When Cd2TeSe in P-4m2, #115 is calculated with HSE, the calculated band gap is 1.35 eV.
When LaNbPt2Sn2 in Pmn21, #31 is calculated with r²SCAN, the calculated band gap is 0.59 eV.
We ran HSE on C9H16O5Si2 in C2/c, #15 and found that its calculated band gap is 7.44 eV.
When SrCa3O4 in Pm-3m is calculated with GW (G0W0@r2SCAN), the calculated band gap is 6.09 eV.
We ran r2SCAN+rVV10 on La3InS6 in Cmc21, #36 and found that its calculated band gap is 2.66 eV.
We ran r²SCAN on Ba2Sr3GaAl5 in P-6m2, #187 and found that its calculated band gap is 0.00 eV.
We ran HSE on Cs2HgSn3S8 in P212121, #19 and found that its calculated band gap is 2.60 eV. In the lab, Cs2HgSn3S8 (P212121) shows a band gap of 2.72 eV (orthorhombic).
When lanthanum borate in P-1, #2 is calculated with HSE, the calculated band gap is 6.83 eV.
When LiCe2Cl6 in P21/c is calculated with HSE, the calculated band gap is 0.22 eV.
When C24H22Cl6N6O4Zn in C2, #5 is calculated with HSE, the calculated band gap is 5.22 eV.
When CsCu2PuCl8 in P-3m1 is calculated with HSE, the calculated band gap is 0.52 eV.
When Ca6Ge2O in Fm-3m, #225 is calculated with r²SCAN, the calculated band gap is 0.54 eV.
We ran HSE on LaPtAs in P63/mmc, #194 and found that its calculated band gap is 0.00 eV.
When lead bismuth oxyiodide in Cmcm, #63 is calculated with HSE, the calculated band gap is 2.84 eV. As measured, PbBiO2I (tetragonal, I4/mmm) has a band gap of 1.92 eV (powder, UV-Vis diffuse reflectance).
When Cs2TcI5Cl in I4mm, #107 is calculated with r2SCAN+rVV10, the calculated band gap is 1.19 eV.
We ran r2SCAN+rVV10 on Rb3Y2HfS6 in C2/m, #12 and found that its calculated band gap is 0.00 eV.
We ran HSE on VHCl4 in C2/c, #15 and found that its calculated band gap is 2.79 eV.
When C16H18BrNO2 in P21, #4 is calculated with HSE, the calculated band gap is 5.13 eV.
When C10H8F3LiN4O in P-1, #2 is calculated with HSE, the calculated band gap is 4.52 eV.
When NiPt4Al in Cmmm, #65 is calculated with r²SCAN, the calculated band gap is 0.00 eV.
When LiPmSe2 in R-3m, #166 is calculated with HSE (remark: 4f levels left out), the calculated band gap is 2.15 eV.
We ran HSE on rhombohedral aluminium fluoride and found that its calculated band gap is 10.52 eV. When it is measured, the band gap is 11.0 eV (approximate value).
When Tl2HgSnSe4 in I-42m is calculated with HSE, the calculated band gap is 1.13 eV. In the lab, Tl2HgSnSe4 (I-42m) shows a band gap of 1.26 eV.
When gold pentafluoride in C2/c, #15 is calculated with HSE, the calculated band gap is 0.00 eV.